Task: estimate the r2SCAN result for hafnium tungsten osmium nitride (Hf3WOs2N) (Fd-3m).
Answer: mean atomic volume 15.9 Å³/atom

Q: What does r2SCAN+rVV10 give for NaAlGeTe4 (I-4)?
A: The mean atomic volume is 33.6 Å³/atom.

Task: estimate the rev-vdW-DF2 result for neodymium yttrium carbide (NdYC) (R-3m).
Answer: mean atomic volume 23.8 Å³/atom

Task: estimate the r2SCANh result for zinc tin ruthenium oxide (Zn15Sn8RuO32) (C2/m).
Answer: mean atomic volume 11.5 Å³/atom

Task: estimate the r2SCAN+rVV10 result for CsCa2PdSbO6 (C2/c).
Answer: mean atomic volume 15.2 Å³/atom

Task: estimate the r2SCAN result for Y5Ge3 (P63/mcm).
Answer: mean atomic volume 25.2 Å³/atom

Q: What does r2SCAN+U+rVV10 give for nickel(II) metavanadate (NiV2O6) (C2/m)?
A: The mean atomic volume is 10.7 Å³/atom.
In experiments on NiV2O6 (P-1), the volume is 10.88 Å³/atom (diffraction).

Task: estimate the r2SCAN result for potassium niobium vanadium oxide (K6Nb5V5O28) (P31m).
Answer: mean atomic volume 14.9 Å³/atom

Q: What does r2SCAN give for ordered Hf0.75Zr0.25O2 (P-1)?
A: The mean atomic volume is 11.6 Å³/atom.

Task: estimate the r2SCAN result for inverse spinel dimagnesium titanate (Imma).
Answer: mean atomic volume 10.7 Å³/atom

Task: estimate the r2SCAN+U result for zinc manganese fluoride (ZnMnF4) (P2_1/c).
Answer: mean atomic volume 11.2 Å³/atom

Task: estimate the r2SCANh result for Sr2MnGe3(PO4)6 (P-1).
Answer: mean atomic volume 11.8 Å³/atom

Q: What does r2SCAN give for LaNiNH2 (P4/mmm)?
A: The mean atomic volume is 10.5 Å³/atom.

Task: estimate the r2SCAN+rVV10 result for elemental sulfur (S) (P3_221).
Answer: mean atomic volume 23.8 Å³/atom
Measurements on S (Fddd) find a volume of 26.15 Å³/atom (293 K, diffraction).

Q: What does r2SCAN give for NaBa4SiS4 (I-4)?
A: The mean atomic volume is 31.7 Å³/atom.

Q: What does r2SCAN give for YMg2 (Cmcm)?
A: The mean atomic volume is 25.5 Å³/atom.
In experiments on YMg2 (P63/mmc), the volume is 25.65 Å³/atom (diffraction).

Task: estimate the r2SCAN result for cubic Laves phase PrPt2.
Answer: mean atomic volume 19.7 Å³/atom
Measurements on it find a volume of 19.09 Å³/atom (diffraction).

Task: estimate the r2SCAN result for PrFeGe2 (P-1).
Answer: mean atomic volume 19.7 Å³/atom

Q: What does HSE06+D3 give for Sr15In2Sn15O32 (Amm2)?
A: The mean atomic volume is 19.6 Å³/atom.

Task: estimate the r2SCAN result for Na2ZnB2O5 (C2/c).
Answer: mean atomic volume 11.4 Å³/atom

Q: What does HSE06+D3 give for KAgCuSbS4 (I-4)?
A: The mean atomic volume is 22.7 Å³/atom.

Task: estimate the HSE06 result for zinc tantalate (ZnTa2O6) (Pbcn).
Answer: mean atomic volume 11.4 Å³/atom
Experimentally, it has a volume of 11.32 Å³/atom (diffraction).

Q: What does r2SCAN give for Nb6C3N2 (C2/m)?
A: The mean atomic volume is 12.0 Å³/atom.

Task: estimate the r2SCAN+rVV10 result for manganese tantalum sulfide (MnTa3S6) (P6_322).
Answer: mean atomic volume 18.0 Å³/atom

Q: What does HSE06 give for calcium nickel copper arsenide (Ca6NiCu5As6) (Amm2)?
A: The mean atomic volume is 20.5 Å³/atom.

Q: What does r2SCAN give for TaWReC2N (Amm2)?
A: The mean atomic volume is 10.4 Å³/atom.

Q: What does HSE06 give for Sr3Lu2Si3O12 (Ia-3d)?
A: The mean atomic volume is 13.0 Å³/atom.

Task: estimate the r2SCAN result for ordered PtGe0.5Si0.5 (Pmn2_1).
Answer: mean atomic volume 15.7 Å³/atom

Task: estimate the r2SCAN result for lanthanum lead oxide (La5Pb3O) (I4/mcm).
Answer: mean atomic volume 31.6 Å³/atom

Task: estimate the r2SCAN result for intermetallic TbPtGa (Pnma).
Answer: mean atomic volume 19.5 Å³/atom
Experiment gives it a volume of 19.24 Å³/atom (diffraction).

Q: What does HSE06+D3 give for SbAsSe3 (Pnma)?
A: The mean atomic volume is 24.1 Å³/atom.

Q: What does r2SCAN give for intermetallic Mg2Ti3Pt23 (P4/mmm)?
A: The mean atomic volume is 15.1 Å³/atom.